First-principles data

Q: What does DFT-r2SCAN give for SrCaHgSbAs in Cmc21?
A: The calculated energy gap is 0.17 eV.

Q: What does DFT-r2SCAN give for CsCl-type TlSm?
A: The volume per atom is 28.3 Å3/atom.
Measurements on it find a volume of 28.09 Å³/atom (diffraction).

Task: estimate the r²SCAN+rVV10 result for BaICl in Pnma.
Answer: total (electronic + ionic) dielectric constant 8.4

Task: estimate the DFT-r2SCAN result for Pb3Sr in Pm-3m.
Answer: calculated energy gap 0.00 eV
Measurements on it find a band gap of 0 eV (a metal, no gap).

Task: estimate the DFT-HSE06 result for cubic MgAgF3.
Answer: electronic part of the relative permittivity (ε_el) 2.44, lowest Γ-point optical vibrational wavenumber 62 cm-1 and highest zone-centre phonon wavenumber with the longitudinal-optical (LO) correction 572 cm-1

Q: What does DFT-r2SCAN give for Pd3Si in R-3c?
A: The magnetic moment is 0.00 μB/atom.

Task: estimate the a symmetry test for piezoelectricity result for NbScCa2O6 in C2/m.
Answer: largest ratio of the squared effective piezoelectric coefficient e31,f to the absolute permittivity 0.0 GPa, hydrostatic piezoelectric coefficient d_h 0.0 pC/N, maximum shear-mode piezoelectric charge coefficient 0.0 pC/N and largest squared coupling factor of the thickness-shear mode 0.0 %

Task: estimate the PBEsol, at 300 K with vibrations result for Zr5Sb4 in P63/mcm.
Answer: vibrationally corrected PBEsol equilibrium volume at 300 K 21.74 Å3/atom

Q: What does DFT-r2SCAN give for FeLaAsO in P4/nmm?
A: The electron effective mass for density of states calculations is 1.12 m₀, the lightest principal electron mass is 0.64 m₀, the heaviest principal electron mass is 3.44 m₀, the energy separation to the next conduction band at the CBM is 0.51 eV, the hole DOS mass is 1.82 m₀ and the effective hole mass m_h* along the direction of smallest mass is 0.54 m₀.

Task: estimate the DFT-r2SCAN result for spinel In2CdO4.
Answer: calculated minimum direct band gap 1.64 eV

Q: What does anisotropic Eliashberg theory in PBEsol give for Nb3H in I-4m2?
A: The critical temperature within the anisotropic Migdal–Eliashberg formalism is 3.6 K.

Task: estimate the vdW-DF-cx result for Ag2SiF6 in Fm-3m.
Answer: calculated energy gap 2.33 eV